{"compound": "α-PbO2-type tin dioxide", "space_group": "Pbcn, orthorhombic", "system": "uniaxial [001] strain of +2.4%", "method": "rVV10", "computed lowest direct band-gap energy E_dir [eV]": 1.258, "observed": "SnO2 (Pbcn): band gap 3.74 eV (film, optical transmission)"}
{"compound": "LiAgAlInS4", "space_group": "I-4", "method": "SG4", "me* [m0]": 0.26}
{"compound": "Ca2MgCo2", "space_group": "Immm", "system": "on the lattice of Ca2MgRh2", "method": "r²SCAN", "remark": "doubtful", "bulk modulus K [GPa]": 47}
{"compound": "MgPd2SrZn", "space_group": "I-4m2, tetragonal", "method": "LDA", "enthalpy of formation [eV/atom]": -0.55}
{"compound": "Mo3S5TaTe3", "space_group": "Pm, monoclinic", "method": "MS-B86bl", "computed VBM–CBM gap [eV]": 0.00}
{"compound": "HfTa4W5", "space_group": "P4/mmm, tetragonal", "system": "+3.6% [100]/[001] shear strain", "method": "r²SCAN", "mean distance to the closest neighbouring atom [Å]": 2.764, "shortest W–neighbor distance in the first coordination shell [Å]": 2.738, "largest W–ligand distance in the first coordination shell [Å]": 3.505}
{"compound": "Mn2Ir4TlAl", "space_group": "P4/mmm", "method": "rVV10", "remark": "not the ground state", "density of states within about 0.2 eV of the Fermi energy [states/eV per atom]": 0.588, "spin polarization ratio near the Fermi energy [%]": 34.46, "GH [GPa]": 81.30, "VRH Young's modulus [GPa]": 213.3, "elastic constant C11 [GPa]": 287.3, "elastic constant C12 [GPa]": 115.0}
{"compound": "Tl2CdSiS4", "space_group": "I-42m", "method": "r²SCAN", "bulk modulus K [GPa]": 33}
{"compound": "BiSnPS6", "space_group": "R3", "system": "-1.5% biaxial strain in the (0001) plane", "method": "r²SCAN+D3(BJ)", "strain component in the direction normal to (0001) [%]": 2.002}
{"compound": "CHfNV", "space_group": "R3m, rhombohedral", "system": "uniaxial [1-100] strain of +1.5%", "method": "rev-vdW-DF2", "density of states within about 0.2 eV of the Fermi energy [states/eV per atom]": 0.467, "avg. Fermi velocity vF [10⁵ m/s]": 3.858}
{"compound": "HfMoVTe6", "space_group": "P3m1", "method": "rev-vdW-DF2", "density ρ [g/cm³]": 7.652, "mean distance to the closest neighbouring atom [Å]": 2.777, "a-axis length [Å]": 3.725, "lattice parameter c [Å]": 19.70, "mean bond length between the Mo site and its 6 nearest neighbours [Å]": 2.767}
{"compound": "N6ScZr5", "space_group": "C2/m, monoclinic", "system": "pressurized to 4 GPa", "method": "r²SCAN", "computed VBM–CBM gap [eV]": 0.00}
{"compound": "chromium(II) bromide (CrBr2)", "space_group": "C2/m, monoclinic", "method": "r²SCAN+rVV10", "GH [GPa]": 10.67, "VRH Young's modulus [GPa]": 27.20, "maximum site-projected spin moment [μB]": 3.681, "Poisson's ratio (Hill)": 0.275}
{"compound": "Cd2HgMgS4", "space_group": "I-42m, tetragonal", "system": "uniaxial [100] strain of +1.6%", "method": "MACE-MPA-0 (machine-learned potential)", "volume per atom [Å^3/atom]": 25.7}
{"compound": "AsIrZr", "space_group": "P4/nmm, tetragonal", "method": "HSE06", "enthalpy of formation [eV/atom]": -0.64}
{"compound": "L12 TiAl3", "space_group": "Pm-3m", "system": "+1.5% biaxial strain in the (001) plane", "method": "WC", "R at 589 nm [%]": 52.15, "n(589 nm)": 3.224, "Im(ñ) at 589 nm": 3.018, "n(193 nm)": 0.635, "Im(ñ) at 193 nm": 3.010}
{"compound": "Ag4GeSe8TiZn2", "space_group": "C2, monoclinic", "method": "PBEsol", "me* [m0]": 0.14}
{"compound": "GaGd4Hg2Pt", "space_group": "Pmmm, orthorhombic", "system": "uniaxial [010] strain of -2.25%", "method": "PBEsol", "min. optical phonon freq. at Γ (imag. as negative) [1/cm]": 13.64}
{"compound": "GaAl7Sb2As6", "space_group": "Pm", "method": "PBEsol", "enthalpy of formation [eV/atom]": -0.32}
{"compound": "As3P2SbSc3Ti3", "space_group": "Cm, monoclinic", "method": "rev-vdW-DF2", "density of states within about 0.4 eV of the Fermi energy [states/eV per atom]": 0.457}
{"compound": "O7TaY3", "space_group": "Cmcm, orthorhombic", "system": "ε_biax = -3% in the (010) plane, all other strains zero", "method": "PBEsol", "hole eff. mass (directional harmonic avg.) [m0]": 1.823, "strain energy per atom [meV per atom]": 32.74, "average of the two in-plane principal stresses (tension taken as positive) [GPa]": -13.95}
{"compound": "C3N4Ti5Zr2", "space_group": "R3m, rhombohedral", "system": "under biaxial strain of +1.2% in the (0001) plane", "method": "GFN1-xTB (tight binding)", "volume per atom [Å^3/atom]": 10.1}
{"compound": "Nb5W2", "space_group": "R-3m, rhombohedral", "method": "r²SCAN", "density of states within about 0.2 eV of the Fermi energy [states/eV per atom]": 0.971}
{"compound": "GeNiPd", "space_group": "P4/nmm, tetragonal", "method": "HSE06", "density of states within about 0.2 eV of the Fermi energy [states/eV per atom]": 0.132}